DFT results

## tetragonal Ag$_3$In$_4$ (I4/mmm, tetragonal)
PET-OMat-S (machine-learned potential) results
volume: 22.0 Å^3/atom

## trigonal SeTe$_2$Zn$_3$ (P$\bar{3}$m1, trigonal)
AM05 results
volume: 21.0 Å^3/atom

## monoclinic ClO$_8$Pb$_2$Se$_2$V (P2$_1$, monoclinic)
PET-OMat-S (machine-learned potential) results
volume: 16.6 Å^3/atom
expt.: volume = 15.75 Å³/atom (293 K, diffraction)

## Ba2SrSi6N2O12 (P3)
r2SCAN meta-GGA results
volume: 13.4 Å^3/atom

## orthorhombic BN (boron nitride) (Fmm2, orthorhombic)
DFT-LDA results
volume: 8.8 Å^3/atom
expt.: BN (F-43m): volume = 5.91 Å³/atom (diffraction)

## tetragonal AlLa$_2$O$_6$Sc (P4/mmm, tetragonal)
CHGNet 0.3.0 (machine-learned potential) results
volume: 12.3 Å^3/atom

## monoclinic Ni$_2$O$_4$Rb$_3$ (Cc, monoclinic)
PBE+U results
volume: 17.3 Å^3/atom

## Ga5As3Sb2 (Cm)
PET-OMAD-S (machine-learned potential) results
volume: 24.9 Å^3/atom

## tetragonal InO$_6$Sn$_2$Ta (P4/mmm, tetragonal)
SevenNet-l3i5 (machine-learned potential) results
volume: 14.1 Å^3/atom

## cubic ThSi$_2$ (thorium disilicide) (Fm$\bar{3}$m, cubic)
PET-OMat-S (machine-learned potential) results
volume: 26.2 Å^3/atom
expt.: ThSi2 (P6/mmm): volume = 19.35 Å³/atom (diffraction)

## monoclinic ordered Hf$_{0.25}$Ti$_{0.75}$O$_2$ (P2/c, monoclinic), P2/c atomic arrangement with 50% mixed pairs
DFT (PBEsol) results
volume: 12.0 Å^3/atom

## monoclinic Al$_2$Mg$_3$N$_4$ (C2/c, monoclinic)
DFT (PBE) results
volume: 11.1 Å^3/atom

## orthorhombic AuCoIn$_2$ (Cmmm, orthorhombic), biaxially strained by +1% in the (100) plane
DFT (PBE) results
volume: 20.8 Å^3/atom

## orthorhombic GeO$_8$Ti$_3$ (Cmmm, orthorhombic), biaxially strained by +1.2% in the (010) plane
GFN1-xTB (tight binding) results
volume: 9.5 Å^3/atom

## cubic ZrO2 (Fm-3m), at 8 GPa
DFT (PBEsol) results
volume: 10.4 Å^3/atom
expt.: ZrO2 (Fm-3m) at ambient pressure: volume = 11.34 Å³/atom (diffraction)

## tetragonal MgO$_2$Sn (P4/nmm, tetragonal)
DFT-LDA results
volume: 16.4 Å^3/atom

## rhombohedral NaBiS$_2$ (sodium bismuth disulfide) (R$\bar{3}$m, rhombohedral)
PET-OMAD-S (machine-learned potential) results
volume: 23.5 Å^3/atom

## tetragonal ordered AlAs$_{0.5}$Sb$_{0.5}$ (P$\bar{4}$m2, tetragonal), biaxially strained by -2% in the (001) plane
MACE-MPA-0 (machine-learned potential) results
volume: 25.9 Å^3/atom

## tetragonal ordered CdSe$_{0.5}$Te$_{0.5}$ (P$\bar{4}$m2, tetragonal)
DFT (PBEsol) results
volume: 30.8 Å^3/atom

## C11b AlCr$_2$ (I4/mmm, tetragonal)
SevenNet-l3i5 (machine-learned potential) results
volume: 12.6 Å^3/atom

## Cs2NaBiI6 (Fm-3m)
PET-MAD-S 1.6 (machine-learned potential) results
volume: 46.8 Å^3/atom

## orthorhombic Cd$_2$S$_3$SeZn$_2$ (Pmm2, orthorhombic)
Stillinger-Weber (force field) results
volume: 22.9 Å^3/atom

## ZnS (P63/mmc)
DFT (PBEsol) results
volume: 16.0 Å^3/atom
expt.: ZnS (8-layer polytype, P63mc): volume = 19.71 Å³/atom (diffraction)

## monoclinic ordered Sn$_{0.5}$Si$_{0.5}$O$_2$ (P2, monoclinic), -3% [010] uniaxial strain
DFT (PBEsol) results
volume: 13.7 Å^3/atom

## B20 cobalt monosilicide (P2$_1$3, cubic), biaxially strained by +1% in the (111) plane
GFN1-xTB (tight binding) results
volume: 11.6 Å^3/atom

## La2CuAl (P4/mmm), -1% uniaxial strain along [001]
vdW-DF-cx results
volume: 24.8 Å^3/atom

## hexagonal TlBiS$_2$ (thallium bismuth disulfide) (P$\bar{6}$m2, hexagonal)
r2SCAN meta-GGA results
volume: 30.7 Å^3/atom
expt.: TlBiS2 (R-3m): volume = 26.59 Å³/atom (295 K, diffraction)

## orthorhombic ordered Zr$_{0.125}$Hf$_{0.875}$Si (Pmmm, orthorhombic)
DFT (PBEsol) results
volume: 17.1 Å^3/atom

## W3Mo5N8 (C2/m)
DFT (PBE) results
remark: doubtful: the cells may differ in a second way, such as a distortion that only some of them made, so their differences needn't come from the stated change
volume: 10.1 Å^3/atom

## orthorhombic CMnP (Pmm2, orthorhombic)
MACE-MPA-0 (machine-learned potential) results
volume: 10.0 Å^3/atom

## trigonal In$_4$N$_8$Sc$_3$Y (P3m1, trigonal), biaxially strained by -3% in the (11$\bar{2}$0) plane
SevenNet-0 (machine-learned potential) results
volume: 15.4 Å^3/atom

## monoclinic AlBP$_2$ (C2/m, monoclinic)
rev-vdW-DF2 results
volume: 15.1 Å^3/atom